Computed values

Crystal & Symmetry & System & Functional & Remark & Result & observed \\
\hline
Bi2Hf4SbP & P-3m1 & As at the Sb position (As_Sb), 1 in 4 & r2SCAN & doubtful & substitution energy -1.65 eV & - \\
Pd2Pt4Nb & C2/m & - & r2SCAN & - & D(E) averaged from about 0.2 eV below to about 0.2 eV above E_F 0.730 states/eV per atom & - \\
Sn2Ag8Mg & C2/m & (001) surface, 12.7 Å film & HSEsol & - & calculated energy gap 0.00 eV & - \\
MoZr2Si6 & C222 & neutral Zr vacancy (V_Zr), 36-atom cell & r2SCAN & - & average outward displacement of the defect's nearest neighbors -0.072 Å; largest host-atom relaxation distance 0.181 Å & - \\
rhombohedral BiAlO3 & R3c & - & LC-ωPBE & - & calculated maximum gap around the Fermi energy 8.735 eV; calculated energy of the lowest unoccupied state relative to the highest occupied state 8.735 eV & - \\
Y8FeGa2 & C2/m & (110) surface, 9.5 Å film & r2SCAN & - & average distance from each atom to its closest neighbor 2.817 Å; film thickness measured between the outermost atomic centers 9.053 Å; minimum interatomic distance 2.583 Å & - \\
Zr3C2O & C2/m & - & HSE06 & - & D(E) averaged from about 0.4 eV below to about 0.4 eV above E_F 0.214 states/eV per atom & - \\
Li3NbO4 & Pmn21 & neutral Li-on-Nb antisite, 32-atom cell & MVS & - & net spin magnetization integrated over the cell 4 μ_B; maximum local spin moment 0.852 μ_B & - \\
BiPS & Pnma & - & PBEsol & - & ΔH_f -0.12 eV per atom & - \\
Sr2SbNO3 & Cmcm & - & MACE-MPA-0 (machine-learned potential) & - & modulus of rigidity (Hill average) 60.74 GPa; Young's modulus E in the Hill approximation 151.9 GPa; frequency of the highest optical mode at Γ in the computed cell 870.3 1/cm; Poisson's ratio (Hill) 0.251; isotropic aggregate V_P 5.721 km s⁻¹; aggregate shear-wave velocity V_S 3.300 km s⁻¹ & - \\
CdBa2Te3 & Pnma & neutral Te vacancy (V_Te) (site 3 of 3), 48-atom cell & HSE06 & - & calculated maximum gap around the Fermi energy 1.731 eV; calculated energy of the lowest unoccupied state relative to the highest occupied state 1.731 eV & - \\
AlNiIrY2 & Imm2 & (100) surface, 6.2 Å film & r2SCAN & - & D(E) averaged from about 0.2 eV below to about 0.2 eV above E_F 0.627 states/eV per atom & - \\
MgCo4Ga3 & R-3m & (11-20) surface, 6.1 Å film & HISS & - & net magnetization 0.84 μB/atom & - \\
Au2GeBi2 & P-1 & (100) surface, 7.9 Å film & HSE06 & - & WF 4.15 eV & - \\
Zr3Ti2Zn & P4/mmm & (110) surface, 6.4 Å film & r2SCAN & - & WF 3.91 eV & - \\
Au4Ag5InSn2 & P3m1 & neutral Au vacancy (site 1 of 4), 48-atom cell & r2SCAN & - & average outward displacement of the defect's nearest neighbors -0.056 Å; largest host-atom relaxation distance 0.127 Å & - \\
InZnScY & P42/mmc & - & HSE06 & - & B_0 67 GPa & - \\
bcc iron & Im-3m & (110) surface, 5.9 Å film & LDA & - & calculated energy gap 0.00 eV & bulk Fe (Im-3m): band gap = 0 eV (a metal, no gap) \\
BiSc3S6 & P21/m & (010) surface, 7.5 Å film & HSE06 & - & γ_surf 0.60 J m⁻² & - \\
YCaPTe & R3m & - & PBEsol & - & average volume per atom 26.3 Å^3/atom & - \\
MoTa7Nb & Imm2 & - & SevenNet-l3i5 (machine-learned potential) & - & modulus of rigidity (Hill average) 27.82 GPa; Young's modulus E in the Hill approximation 79.82 GPa; frequency of the highest optical mode at Γ in the computed cell 183.8 1/cm; mixing energy relative to NbMo8 and NbTa8 in the I4/mmm structure -30.80 meV atom⁻¹; Poisson's ratio (Hill) 0.434; isotropic aggregate V_P 4.013 km s⁻¹ & - \\
Fe3TiC & Pm-3m & Nb at the Ti position (Nb_Ti), 1 in 8 & PBEsol & - & D(E) averaged from about 0.4 eV below to about 0.4 eV above E_F 0.637 states/eV per atom & - \\
Sn2CaBr6 & C2/m & two-dimensional structure, 2 layers & r²SCAN-L & - & CBM effective mass 0.48 m0 & - \\
CsTlCdTiO4 & I-4 & - & r2SCAN & - & strong-absorption onset (α = 10 μm⁻¹) 3.584 eV; reflectivity at 589 nm 13.62 %; index of refraction n for 589 nm light 2.170; optical extinction coefficient at a wavelength of 589 nm 0.000; index of refraction n for 193 nm light 2.087; optical extinction coefficient at a wavelength of 193 nm 1.187 & - \\